RuSiO6 (P-3)
functional: r2SCAN+rVV10
computed VBM–CBM gap: 2.92 eV

half-Heusler MnPtSn (F-43m)
functional: r²SCAN
volume per atom: 19.9 Å^3/atom
lab value: volume = 20.48 Å³/atom (diffraction)

MnV2S3 (R-3c)
functional: r²SCAN
enthalpy of formation: -1.23 eV/atom

Ge2V3S6 (R-3)
functional: r²SCAN
net magnetic moment μ: 0.00 μB per atom